Computed values

| formula | symmetry | case | theory | result | measured |
|---|---|---|---|---|---|
| Hg₃Tl₂Se₃S | P1̄ | - | HSE06+D3 | calculated band gap 1.71 eV | - |
| LiCuSe | P4/nmm | - | r²SCAN | crystal density 4.99 g/cc; E_compound − E_competing phases 80 meV atom⁻¹; crystal binding energy relative to isolated atoms 3.38 eV per atom | - |
| Cr₅Ba₅O₁₄ | P3̄m1 | - | r2SCAN+U | cell volume per atom 14.2 Å³/atom | - |
| ZnLi₂B₂O₅ | Pna2₁ | - | HSE06 | cell volume per atom 7.9 Å³/atom | - |
| MgB₂C₂ | P3̄m1 | - | r2SCANh | ΔEf -0.06 eV per atom | - |
| BePtSc | P6₃/mmc | - | r²SCAN | modulus of elasticity in shear 29 GPa; modulus of elasticity in tension 80 GPa | - |
| CsCo2O6 | Fd-3m | transition: Curie | r2SCAN linear response, Monte Carlo | Curie point from linear-response theory 374 K | - |
| SnPtBr₆ | R3 | - | HSE06 | calculated band gap 1.56 eV | - |
| α-Sr₃P₂O₈ | - | - | DD-r2SCANH with spin-orbit coupling | calculated band gap 9.56 eV | - |
| GdPt3Cd4 | Immm | - | r²SCAN | cell volume per atom 20.3 Å³/atom | - |
| RuCrBr₆ | R3 | - | r2SCAN+U+rVV10 | ΔEf -0.69 eV per atom | - |
| IrPt₂Si | C2/m | no spin | r²SCAN | ΔEf -0.44 eV per atom | - |
| orthoferrite FeSmO₃ | Pnma | - | HSE06 | ΔEf -2.73 eV per atom | formation enthalpy -1367 kJ/mol (compiled experimental thermochemistry) |
| AuNa₂Ge | P6₃/mmc | - | r²SCAN | magnetic moment 0.00 μB per atom | - |
| FeWB | P6̄2m | no spin | PBE | calculated band gap 0.00 eV | - |
| AuTeCl₇ | P1̄ | - | r2SCAN+D4 | crystal density 3.69 g/cc; E_compound − E_competing phases 8 meV atom⁻¹ | - |
| Mn₂MgO₄ | I4₁/amd | - | PBE+U | crystal density 4.13 g/cc | - |
| Nb5Au7 | P3m1 | - | r²SCAN | bulk modulus B 191 GPa | - |
| AgPb4O4Cl | P4/n | - | PBE | calculated smallest valence-to-conduction band separation at the same k-point 2.46 eV | - |
| TiTe | P6₃/mmc | - | r²SCAN | highest magnetic moment on any atom 1.33 Bohr magnetons; spontaneous magnetization 0.00 T; Fermi-level spin polarization magnitude 0.0 %; magnetic energy difference ΔE = E_other − EFM (lowest-energy other order) -89 meV per magnetic atom | - |
| rhombohedral MnNiLa₂O₆ | R3̄ | - | r2SCAN+U | magnetic moment 0.50 μB per atom | MnNiLa2O6 (P21/c): net moment 0.495 μB/atom (roughly, at 5 K, from the saturation magnetisation, on a polycrystal) |
| CsCo2S3 | Cmcm | - | r²SCAN | ΔEf -0.74 eV per atom | - |
| B2 AuYb | - | - | r²SCAN | crystal density 13.60 g/cc; E_compound − E_competing phases 22 meV atom⁻¹; crystal binding energy relative to isolated atoms 3.65 eV per atom; DOS(EF) 0.98 per eV per atom | - |
| AlLa₃ | Pnma | - | r²SCAN | crystal density 5.80 g/cc; E_compound − E_competing phases 98 meV atom⁻¹; crystal binding energy relative to isolated atoms 4.01 eV per atom; DOS(EF) 0.96 per eV per atom | AlLa3 (hexagonal, P63/mmc): density 5.971 g/cm³ (X-ray density) |